Computed values

ordered CrTa0.5Nb0.5C2 (space group R3m), R3m configuration, 20% heteroatomic pairs | PET-OMat-S (machine-learned potential) | volume: 10.0 Å³ per atom
PdAg6Au2In3 (space group P3m1) | MACE-MPA-0 (machine-learned potential) | volume: 18.9 Å³ per atom
EuHg (space group Pm-3m), started as Pnma | GGA-PBEsol | volume: 27.4 Å³ per atom [expt.: volume 29.21 Å³/atom (diffraction)]
TaNb2Ni2Al7 (space group Cm) | PET-OMat-S (machine-learned potential) | volume: 15.2 Å³ per atom
CuRhF6 (space group P-3) | GGA-PBEsol (remark: doubtful) | volume: 11.7 Å³ per atom
CuPd2Co2 (space group I4mm) | EAM (force field) | volume: 12.9 Å³ per atom
Zn4Mg3Te7 (space group Cm) | r²SCAN | volume: 30.8 Å³ per atom
TaAg6Sb (space group P4/mmm) | TM | volume: 17.8 Å³ per atom
ordered Ga0.2In0.6Al0.2N (space group R3m) | SevenNet-0 (machine-learned potential) | volume: 14.1 Å³ per atom
α-MoB2, -1% strain applied along the [1-100] axis | r²SCAN | volume: 8.7 Å³ per atom [expt.: unstrained MoB2 (P6/mmm): volume 8.36 Å³/atom (diffraction)]
SnSi5C6 (space group P-4m2) | r²SCAN | volume: 11.2 Å³ per atom
PtPdRh6 (space group Cmmm) | GGA-PBEsol | volume: 13.8 Å³ per atom
Ta3WS6 (space group R3), +0.8% uniaxial strain along [11-20] | r²SCAN | volume: 17.6 Å³ per atom
In3Ag13 (space group Amm2), +1% strain applied along the [100] axis | HSE | volume: 18.5 Å³ per atom
tetragonal IrTi, +0.8% strain applied along the [110] axis | HSEsol | volume: 14.5 Å³ per atom [expt.: unstrained IrTi (P4/mmm): volume 15.21 Å³/atom (diffraction)]
CdGaCsCl6 (space group P312) | MACE-MPA-0 (machine-learned potential) | volume: 33.8 Å³ per atom
Al2Bi2BaO7 (space group R32) | HSE | volume: 17.8 Å³ per atom
C14H20AuF12N2O2 (space group P2/c) | r2SCAN+D3(BJ) | volume: 9.6 Å³ per atom
AgMgBa6 (space group I4/mmm) | GGA-PBEsol | volume: 46.9 Å³ per atom
GaCu2Sc2 (space group P4/mbm) | PET-MAD-S 1.6 (machine-learned potential) | volume: 16.8 Å³ per atom
La2CuN3 (space group Immm), +2.4% biaxial strain in the (100) plane | MACE-MPA-0 (machine-learned potential) | volume: 15.6 Å³ per atom
half-Heusler SnPtTi (space group F-43m) | MACE-MPA-0 (machine-learned potential) | volume: 20.1 Å³ per atom [expt.: volume 19.48 Å³/atom (diffraction)]
GeIBr2 (space group C2/m) | r2SCAN+D3(BJ) | volume: 38.1 Å³ per atom
WN (space group P63/mmc) | GGA-PBEsol | volume: 10.0 Å³ per atom [expt.: WN (P-6m2): volume 10.23 Å³/atom (diffraction)]